First-principles data

BiSb3Te6 (space group Cm, no. 8), isolated sheet, 2 layers thick by PBE+D3(BJ) -> ionization energy 4.72 eV
(11-20)-oriented Al3P2As surface (space group P3m1, no. 156), 7.9-Å-thick slab by PBE -> ionization energy 5.60 eV
(10-10)-oriented ordered Mg0.5Zn0.5Se surface (space group P63mc, no. 186), 7.2-Å-thick slab by HSE06 -> ionization energy 6.56 eV
(10-10)-oriented Tl2As2TiS6 surface (space group P-3, no. 147), 11.4-Å-thick slab by PW91 -> ionization energy 4.88 eV
(0 1 0)-oriented Pb2ZrTiO6 surface (space group Amm2, no. 38), 12.0-Å-thick slab by LDA -> ionization energy 5.46 eV
Cd2AsBr (space group R3m, no. 160), isolated sheet, 1 ML by LAK (remark: doubtful) -> ionization energy 4.42 eV
(10-11)-oriented InGaO3 surface (space group R-3, no. 148), 8.6-Å-thick slab by PBE+D3(BJ) -> ionization energy 6.16 eV
(1 1 0)-oriented diamond-cubic Ge surface (space group Fd-3m, no. 227), 6.0-Å-thick slab passivated with hydrogen by PBE -> ionization energy 4.58 eV
InGaTe2 (space group R-3m), (11-20) surface, 4.2 Å film by r2SCAN+SOC -> ionization energy 5.33 eV
HfTiO4 (space group I-4m2), (100) surface, 7.8 Å film by PBE -> ionization energy 6.84 eV
(10-10)-oriented In5GaP6 surface (space group P31m, no. 157), 6.2-Å-thick slab by HSE06@PBE -> ionization energy 5.81 eV
ZnSiAsBi (space group R3m), (11-20) surface, 8.3 Å film by vdW-DF-C09 -> ionization energy 4.63 eV
(1 1 0)-oriented α-Li2O surface, 4.9-Å-thick slab by PBE+D3(BJ) -> ionization energy 4.66 eV
(0001)-oriented alpha-quartz GeO2 surface, 9.5-Å-thick slab by PBE -> ionization energy 8.22 eV
(0001)-oriented SnO2 surface (space group P3221, no. 154), 6.3-Å-thick slab by PBE+D3 -> ionization energy 7.62 eV; vs expt.: SnO2 (P42/mnm): ionisation energy = 8.6 eV
CdBiS2Br (space group C2/m), (100) surface, 13.2 Å film by revPBE -> ionization energy 4.88 eV
PbSnSe2 (space group P4/nmm), (100) surface, 4.3 Å film by PBEsol -> ionization energy 4.70 eV
SnSSe (space group P21/m, no. 11), isolated sheet, 3 layers thick by HSE06@PBE -> ionization energy 6.47 eV
WSeTe (space group P-3m1, no. 164), isolated sheet, 3 layers thick by LDA (remark: doubtful) -> ionization energy 4.38 eV
(1 0 0)-oriented SnSi2Ge3 surface (space group I-4m2, no. 119), 6.1-Å-thick slab passivated with hydrogen by LDA -> ionization energy 4.35 eV
Mg5Zn2O7 (space group C2/m), (001) surface, 13.2 Å film by PBE+D3 -> ionization energy 4.37 eV
(11-20)-oriented Pb3C2Ge surface (space group P3m1, no. 156), 6.0-Å-thick slab by PBE -> ionization energy 3.72 eV
WS2 (space group P63/mmc, no. 194), isolated sheet, 4 layers thick by rev-vdW-DF2 -> ionization energy 5.30 eV; vs expt.: WS2 (R3m): ionisation energy = 5.74 eV (film, 1 layer)
ordered AlTe0.5Se0.5 (space group R3m, no. 160), isolated sheet, 1 ML by r2SCAN+rVV10 (remark: doubtful) -> ionization energy 5.45 eV
KLaTiO4 (space group P4/nmm), (100) surface, 9.5 Å film by HSE06 -> ionization energy 5.42 eV
(10-10)-oriented α-NaS surface, 11.0-Å-thick slab by PBEsol -> ionization energy 3.69 eV
AlN, (001) slab, ca. 8 Å thick, outermost aluminum exchanged for scandium by revPBE -> ionization energy 2.26 eV
InSe (space group R3m, no. 160), isolated sheet, 1 ML by LDA -> ionization energy 6.22 eV
ordered SnS0.5Se0.5 (space group P21/m, no. 11), isolated sheet, 1 ML by vdW-DF-cx -> ionization energy 4.48 eV
(0 1 0)-oriented In4GaAs2Sb3 surface (space group Cm, no. 8), 8.9-Å-thick slab by HSE06 -> ionization energy 5.07 eV
Al2AsSb (space group P3m1), (11-20) surface, 4.2 Å film by HSEsol -> ionization energy 5.94 eV
(11-20)-oriented ordered Sn0.5Ge0.25Si0.25 surface (space group P3m1, no. 156), 4.3-Å-thick slab passivated with hydrogen by PBE -> ionization energy 5.33 eV